DFT results

With HSE06@PBE, we obtain for Ga3AlO6 (space group Cm) (at 2.5 GPa) a calculated minimum direct band gap of 4.326 eV. In experiments on Al0.5Ga1.5O3 (alloy, monoclinic beta, C2/m), the band gap is 5.15 eV (film, XPS energy loss onset).